First-principles data

MoSeTe in P63mc, no. 186 was studied in DFT-LDA, where its electron effective mass equals 0.52 m_e.
Within DFT (PBEsol), cubic Na2MoO4 is found to have a formation energy of -2.12 eV/atom. Experiment gives it a formation enthalpy of -1466 kJ/mol (powder, 298.15 K, solution calorimetry in NaOH solution).
Within r2SCAN meta-GGA, PtFeCo3Ni3 in P4mm, no. 99 (under -1.5% of biaxial strain in the (001) plane) is found to have a density of states within about 0.4 eV of the Fermi level of 0.834 states/eV per atom, a spin polarisation near the Fermi level of -64.06 % and a largest spin moment on one atom of 3.027 μB.
Within DFT (PBE), a (1 0 0)-oriented MgZnO2 surface in Ama2, no. 40 (14.8 Å film) is found to have an ionization potential of 5.59 eV.